Computed values

According to SevenNet-l3i5 (machine-learned potential), PtCd2Zn in P4/mmm (+1% uniaxial strain along [001]) has an energy relative to the unstrained cell of 0.395 meV/atom and a uniaxial stress, positive in tension of 0.669 GPa. According to r2SCAN+D3(BJ)+SOC, Ta₃WC₄ in Pm-3m has a formation energy of -0.50 eV/atom. At the LDA level, SnSi₃C₂Ge₂ in Cmm2 (at p = 5 GPa) shows a density of states within about 0.2 eV of the Fermi level of 0.203 states/eV per atom. At the PBE level, WS3 in P6/mmm shows a density of states within about 0.4 eV of the Fermi level of 0.538 states/eV per atom, a shear modulus (Hill average) of 39.37 GPa, a Young's modulus (Hill average) of 100.2 GPa, an elastic constant C11 of 151.9 GPa, an elastic constant C12 of 36.20 GPa and an elastic constant C13 of 21.38 GPa. According to PW91, CaCdSSe in Pmm2 (remark: doubtful) has a hole mass (harmonic mean over directions) of 2.188 m_e. When unstrained AlN (P63mc) is measured, the volume is 10.43 Å³/atom (diffraction). At the MEAM (force field) level, AlN (uniaxially strained by +0.75% along [11-20]) shows a volume of 10.5 Å³/atom. At the PET-OMat-S (machine-learned potential) level, Ba₂FeTaO₆ in P4/mmm shows a shear modulus (Hill average) of 91.61 GPa, a Young's modulus (Hill average) of 226.3 GPa, an elastic constant C11 of 291.1 GPa, an elastic constant C12 of 91.14 GPa, an elastic constant C13 of 86.91 GPa and an elastic constant C33 of 194.1 GPa. Experimentally, WS2 (R3m) has an optical gap of 2.07 eV (3R). According to MS2, 3R-WS₂ has a calculated band gap of 1.11 eV.